formula & symmetry & case & method & result & experimental value \\
\hline
stannite Cu2CdSnSe4 & I-42m & - & DFT-r2SCAN & volumetric mass density 5.71 g/cm³; E$_{compound}$ − E$_{competing}$ phases 7 meV per atom; E$_{coh}$ 3.23 eV atom⁻¹ & density = 5.76 g/cm³ (tetragonal) \\
calcium tellurate & Pbcn & - & DFT-r2SCAN & cell volume per atom 13.8 Å^3/atom & CaTeO4 (Pna21): volume = 16.87 Å³/atom (293 K, diffraction) \\
TiTaMo & I4mm & double counting: fixed, bands: r2scan, kelvin: 600 & r2SCAN+DMFT at 600 K with a fixed double counting, paramagnetic & DMFT spectral gap in the paramagnetic state 0.0 eV; DMFT mass enhancement 1.09; Sommerfeld coefficient γ per formula unit from DMFT 10.1 mJ/(mol K²); largest long-lived local moment along one axis in paramagnetic DMFT 0.14 μB; max. local √⟨m_z²⟩ (DMFT) 1.70 μB & - \\
Au2MnAl & Fm-3m & - & DFT-r2SCAN & volumetric mass density 12.25 g/cm³; E$_{compound}$ − E$_{competing}$ phases 16 meV per atom; E$_{coh}$ 3.78 eV atom⁻¹; density of states at the Fermi energy 0.36 per eV per atom & - \\
perovskite cadmium hafnate & - & - & DFT-r2SCAN & volumetric mass density 9.05 g/cm³; E$_{compound}$ − E$_{competing}$ phases 18 meV per atom; E$_{coh}$ 5.96 eV atom⁻¹ & - \\
cadmium hexafluorozirconate & Fm-3m & - & DFT-r2SCAN & E$_f$ -3.44 eV atom⁻¹ & - \\
Magnéli phase tetravanadium heptoxide & - & - & r2SCAN+U+rVV10 & bulk elastic modulus 221 GPa & - \\
calcium ferrite-type CaAl$_2$O$_4$ & Pnma & - & r2SCAN+rVV10 & volumetric mass density 4.01 g/cm³; E$_{compound}$ − E$_{competing}$ phases 21 meV per atom; E$_{coh}$ 6.38 eV atom⁻¹ & CaAl2O4 (P21/c): density = 2.98 g/cm³ \\